Formula, Space group, Case, Method, Remark, Theoretical Eg (direct) [eV], experiment
GeSiO4, Ima2, -, DFT-PBE, -, 3.921, -
tetragonal Sn3CdO4, "P4mm, No. 99", constrained to the CuSn3O4 lattice, rev-vdW-DF2, doubtful: the gap is so narrow that the bands may be crossed or inverted, 1.041, -
orthorhombic SnZnO2, "Imma, No. 74", -, DFT (LDA), -, 1.632, -
hexagonal SiGe, "P6_3mc, No. 186", -, LAK, -, 0.922, -
AuBiSbCl, R3m, at 1 GPa, DFT-PBE, -, 1.008, -
orthorhombic NbPb2LaO6, "Amm2, No. 38", -, vdW-DF, -, 2.917, -
orthorhombic GeSi3O8, "Cmmm, No. 65", -, PBE0@PBE, -, 6.699, -
monoclinic Cd7SeSTe5, "Cm, No. 8", constrained to the Hg7SeSTe5 lattice, DFT (LDA), -, 0.358, -
orthorhombic AlGa2As3, "Imm2, No. 44", +2% isotropic strain within the (001) plane, GW (G0W0 from PBE), -, 1.470, -
tetragonal BAlN2, "P-4m2, No. 115", -1.5% isotropic strain within the (001) plane, DFT-r2SCAN, -, 3.742, -
ZnKF3 fluoroperovskite, -, -, DFT-HSE06, -, 7.377, -
Al4Te2SeS, P3m1, at 0.5 GPa, GW (G0W0 from PBE), -, 2.052, -
GaIn2BN4, Cm, at 6 GPa, GW (G0W0 from PBE), -, 0.976, -
trigonal WSSe, "P-3m1, No. 164", -, HSE06@PBE, -, 2.279, "WSSe (alloy, P63/mmc): optical gap = 1.77 eV (1 layer, micro-photoluminescence peak)"
MgO, -, "ε_biax = +3% in the (111) plane, all other strains zero", HSE06@PBE, -, 5.769, "unstrained MgO (rocksalt, Fm-3m): band gap = 7.77 eV (300 K)"
Sr2ZrTiO6, I4/m, +3% biaxial strain in the (110) plane, PBE0, -, 4.811, -